crystal	space group	functional	result	experiment
monoclinic KCoO₂	P2₁/c, no. 14	r²SCAN+U	maximum local magnetic moment 2.71 μB; spontaneous magnetization 0.00 T; energy gain of the FM state over the most stable alternative spin configuration -182 meV per magnetic atom	-
orthorhombic Ce₂Au₂ZnGe	Pmc2₁, no. 26	DFT-r2SCAN	maximum local magnetic moment 1.01 μB; spontaneous magnetization 0.19 T; absolute DOS spin polarization at EF 20 %; energy gain of the FM state over the most stable alternative spin configuration 6 meV per magnetic atom	-
cubic neptunium monobismuthide	Fm3̄m, no. 225	DFT-PBE	maximum local magnetic moment 3.79 μB; spontaneous magnetization 0.70 T; absolute DOS spin polarization at EF 98 %; energy gain of the FM state over the most stable alternative spin configuration 23.2 meV per magnetic atom	ordered moment = 2.42 μB (for Np)
triclinic Rh₂F₁₃	P1̄, no. 2	DFT-r2SCAN	maximum local magnetic moment 1.32 μB; spontaneous magnetization 0.00 T; energy gain of the FM state over the most stable alternative spin configuration -10 meV per magnetic atom	-